Rb$_{3}$TiF$_{7}$ in #127 | PET-OMAD-S (machine-learned potential) | mean atomic volume: 18 Å^3/atom [measured: volume = 18.28 Å³/atom (diffraction)]
Ruddlesden-Popper Sr$_{2}$TiO$_{4}$ in #139, ε$_{biax}$ = -1% in the (110) plane | LAK | calculated band-gap energy: 2.6 eV [measured: unstrained Sr2TiO4 (K2MgF4-type layered perovskite, I4/mmm): band gap = 3.46 eV (powder, diffuse reflectance spectroscopy)]